First-principles data

Sc2RhZn (Fm-3m) by r2SCAN meta-GGA → lattice parameter a 6.536 Å
wurtzite InP, point defect Sb_In, on 1 of 24 sublattice sites by evGW0@r²SCAN (remark: doubtful) → calculated largest eigenvalue gap in the neighborhood of the Fermi level 0.612 eV [lab value: InP (P63mc): band gap 1.42 eV (nanostructure, 300 K, photoluminescence)]
Ga7As5Sb2 (P1) by HSE06 hybrid DFT → calculated largest eigenvalue gap in the neighborhood of the Fermi level 0.766 eV, calculated ε(lowest unoccupied) − ε(highest occupied) 0.766 eV
CsRbNbCl4Br2 (I-4m2) by SG4 → average volume per atom 31.2 Å³/atom
CaLaRu2Sn2 (P4mm) by OFR2 → DOS within ~0.4 eV of EF 0.569 states/eV per atom
YNbN2O (Ima2) by DFT (PBEsol) → shear sound speed (polycrystalline) 3.541 km/s, Debye temperature from elastic constants 512.8 K
Ti2PBi (P63/mmc), (11-20) surface, 9.1 Å film by r2SCAN meta-GGA → mean distance to the closest neighbouring atom 2.492 Å, geometric slab thickness excluding atomic radii 8.026 Å, min. internuclear distance 2.341 Å
TaSn3S8 (P-3m1), point defect Se_S (site 4 of 4), on 1 of 24 sublattice sites by DFT-LDA (remark: doubtful: it includes the strain energy of another functional's geometry) → ΔE_sub 0.38 eV
Y3PdAuAgIn3 (P3), point defect V_Y[0], 27-atom simulation cell by r2SCAN meta-GGA (remark: doubtful) → DOS within ~0.4 eV of EF 0.488 states/eV per atom
AuNiBi2 (P-3m1), (10-10) surface, 15.0 Å film by DFT-LDA (remark: doubtful) → DOS within ~0.2 eV of EF 0.496 states/eV per atom
Mo2CrRuN4 (P-3m1) by DFT (PBEsol) (remark: without LO-TO splitting) → ω_max(Γ) 612 cm⁻¹
NaAlP2Se6, two-dimensional structure by TM → electron affinity (EA) 3.82 eV
ordered In0.875Al0.125P0.25Sb0.75 (Pm), point defect Se_P (next to 4 In), on 1 of 4 sublattice sites by MS0 (remark: doubtful: it includes the strain energy of another functional's geometry) → ΔE_sub -0.21 eV
WTe2 (P-6m2), sheet, 3 layers by r2SCAN meta-GGA → ionization potential (IP) 4.79 eV
Sr6Sb3O2 (I4/mmm), (101)-oriented surface, 4.9-Å-thick slab by DFT (PBEsol) → surface energy per unit area 0.55 J m⁻²
MgTaPt2 (P4/mmm) by MACE-MPA-0 (machine-learned potential) → formation energy -0.77 eV atom⁻¹